Calculated properties

Formula & Symmetry & System & Theory & Remark & Result & lab value \\
\hline
KBr & Pm-3m, no. 221 & Se on the Br site (Se_Br), 1 in 16 & r2SCAN meta-GGA & - & lattice parameter along the a axis 3.978 Å; average bond length at the dopant site (8 nearest neighbors) 3.455 Å; volume change per atom 0.236 % & - \\
Pt2Mo & Immm, no. 71 & (001) facet, 4.1 Å film & DFT (PBEsol) & - & workfunction 5.71 eV & - \\
beta-GaSe & P63/mmc, no. 194 & two-dimensional crystal, 2 layers & PBE0@PBE & - & calculated band gap E_g 2.93 eV & GaSe (P63/mmc): band gap 2.3 eV (film, 3 layers, 77 K, scanning tunnelling spectroscopy) \\
PaPt3 & P63/mmc & - & MACE-MPA-0 (machine-learned potential) & - & lowest Γ-point phonon frequency excluding acoustic modes (imaginary reported as negative) 68.38 cm-1 & - \\
Cu4IBr3 & P-43m & - & PET-MAD-S 1.6 (machine-learned potential) & - & volume per atom 23.7 Å³ per atom & - \\
In2Te3 & R-3m, no. 166 & - & MACE-MPA-0 (machine-learned potential) & doubtful: it includes the strain energy of another functional's geometry & heat of formation -0.26 eV/atom & In2Te3 (F-43m): formation enthalpy -47 kcal/mol (298 K) \\
Ti3SrBa2O9 & P-3m1, no. 164 & - & SevenNet-0 (machine-learned potential) & - & Debye temperature from elastic constants 589.8 K & - \\
Ni5Ba2Ge4 & C2/m, no. 12 & (100) facet, 10.8 Å film & WC & doubtful & D(E) averaged from about 0.2 eV below to about 0.2 eV above E_F 0.515 states/eV per atom & - \\
W3VTi6Si6 & P312, no. 149 & - & PET-MAD-S 1.6 (machine-learned potential) & - & heat of formation -0.68 eV/atom & - \\
CdZn3Mg2O6 & Cm, no. 8 & - & DFT (PBEsol) & doubtful & ε_s 9.1 & - \\
FeNi & R-3m, no. 166 & neutral Fe on the Ni site (Fe_Ni), 32-atom cell, Ni-rich & DFT (PBE) & - & E_f 0.17 eV & - \\
AuBi2 & Fm-3m & (111) surface, 12.3 Å film & PW91 & doubtful: it includes the strain energy of another functional's geometry & γ_surf 0.40 J/m² & - \\